## ferropseudobrookite (FeO₅Ti₂)
r2SCAN+rVV10 results
largest atomic spin magnetic moment: 3.545 μB

## wolframite-type GaO₄Ta (No. 13), S dopant on an O site (S_{O}) (next to 1 Ga and 2 Ta), with 12.5% sulfur
hybrid DFT (HSE06) results
computed largest spacing between adjacent energy levels near the Fermi level: 3.040 eV
computed energy gap between occupied and unoccupied states: 3.040 eV
expt.: undoped GaO4Ta (P2/c): band gap 4.61 eV (powder, diffuse reflectance)

## Ca₄In₃Mg (No. 166), Sn dopant on a Mg site (Sn_{Mg}), 1 in every 4 substituted
hybrid DFT (HSE06) results
ΔE_sub: -0.82 eV

## Ga4NbVP2O16 (I-4)
PET-OMAD-S (machine-learned potential) results
Voigt–Reuss–Hill shear modulus: 13.98 GPa
aggregate Young's modulus Y (VRH): 32.19 GPa
highest zone-center phonon frequency of the computed cell: 1097 cm^-1
mixing energy relative to Ga₂VPO₈ and Ga₂NbPO₈ in the P4̄ structure: -0.135 meV atom⁻¹
νH: 0.152
longitudinal acoustic velocity (polycrystalline average): 3.408 km/s

## (001)-oriented tetragonal F₄LiY surface, thickness t = 8.0 Å
MGGAC results
E_vac − E_VBM: 9.46 eV

## BaCu₃O₄ (No. 65), Co dopant on a Cu site (Co_{Cu}) (site 2 of 2), 1 in every 12 substituted
hybrid DFT (HSE06) results
remark: doubtful: it includes the strain energy of another functional's geometry
ΔE_sub: -1.24 eV

## As₂Ni₅ (No. 72)
hybrid DFT (HSE06) results
remark: doubtful: it includes the strain energy of another functional's geometry
enthalpy of formation: -0.28 eV/atom
expt.: As2Ni5 (P63cm): formation enthalpy -251.1 kJ/mol (single crystal, 298.15 K)

## B₂Ir₃ (No. 43)
rVV10 results
DOS within ~0.4 eV of EF: 0.582 states/eV per atom

## (010)-oriented Al₅Ti surface (No. 65), thickness t = 12.5 Å
DFT (r2SCAN) results
DOS within ~0.2 eV of EF: 0.460 states/eV per atom

## (100)-oriented Hf₂ScSi₂ surface (No. 127), thickness t = 14.0 Å
hybrid DFT (HSE06) results
computed band-gap energy: 0.00 eV

## ZrCoC (P-62m), (10-10) surface, 5.1 Å film
r2SCAN+SOC results
surface energy σ: 2.44 J m-2

## Ba2CuZnO4 (P4/mmm), Ga substituting for Zn, 1 in 4
HISS results
remark: doubtful
DOS within ~0.4 eV of EF: 0.103 states/eV per atom